compound; symmetry; experiment; theory; mean atomic volume [Å³/atom]
LiBiTe2 (lithium bismuth telluride); P3m1; -; r2SCAN+rVV10; 32
TiMnFe; Cmcm; -; r2SCAN; 13
Na2SO3 (disodium sulfite); P-3; volume 13.10 Å³/atom (diffraction); r2SCAN; 13
MgPtI4 (magnesium platinum iodide); P2_1/c; -; optB86b-vdW; 33
LiOsO4 (lithium osmium oxide); P2/c; -; r2SCAN+rVV10; 11
NdCuSi (neodymium copper silicide); P6_3/mmc; volume 20.01 Å³/atom (diffraction); PBE; 20
intermetallic Rh2HfSn; Fm-3m; -; PBE; 17
PaV2O6; P-31m; -; r2SCAN; 12
HfZrSi4 (hafnium zirconium silicide); I-4m2; -; r2SCAN; 16
intermetallic TaRhPt; Pnma; -; r2SCAN; 15
OsC2O2I2; C2/c; -; r2SCAN+D3; 23
intermetallic Th13Co8Au6Pb13; R3; -; r2SCAN; 25
C12N8S2; Pnnm; -; r2SCAN+D4; 14
Fe2RbCl2F5; I4/mmm; -; r2SCAN; 18
PbCdO3 (lead cadmium oxide); Pnma; -; r2SCAN; 13
Rb2TlLuF6; P21; -; HSE06; 21
Eu2Sr2Sb2O; I4/mmm; -; r2SCAN+rVV10; 29
N2H4Se4Br4; P-1; -; r2SCAN+D4; 22
NbMoH2 (niobium molybdenum hydride); P-6m2; -; r2SCAN; 9
LuPdGe (lutetium palladium germanide); Imm2; -; r2SCAN; 18
AcHfF7 (actinium hafnium fluoride); P2_1/m; -; r2SCAN; 14
LuGaO3; C2/m; -; HSE06; 13
WO3 (tungstia); P2_1/c; WO3 (P4/nmm): volume 13.83 Å³/atom (diffraction); r2SCAN+rVV10; 13
BeSiF6; Fm-3m; -; r2SCAN; 10